Computed values

* Na2PdBr5 (P-1), gap: HSE06, wavelength: 589, thickness: 500: r2SCAN+rVV10 with independent particles and HSE06's gap, at long wavelengths static refractive index in the independent-particle approximation 2.97, long-wavelength birefringence in the independent-particle approximation 1.733
* SrNi5Ge3 (Cmcm), NM calculation: DFT-r2SCAN E_f -0.4 eV per atom
* potassium tetrafluoronickelate (I4/mmm): DFT-r2SCAN mean atomic volume 15 A^3/atom [experiment: volume = 15.06 Å³/atom (diffraction)]
* Y2ScP3 (P-3m1): DFT-r2SCAN mean atomic volume 22 A^3/atom